First-principles data

| Compound | Symmetry | Functional | V/N [Å³ per atom] | experiment |
|---|---|---|---|---|
| monoclinic Sb₄H₃Cl₉ | No. 6 | r²SCAN+D4 | 26.3 | - |
| monoclinic Mn₃F₈ | No. 3 | r²SCAN+U | 13.0 | - |
| cubic Ca₂SiO₄ (C2S) | No. 227 | r2SCAN | 12.1 | Ca2SiO4 (P21/c): volume 12.36 Å³/atom (diffraction) |
| tetragonal MnFe₄Al₈ | No. 139 | r2SCAN | 12.5 | - |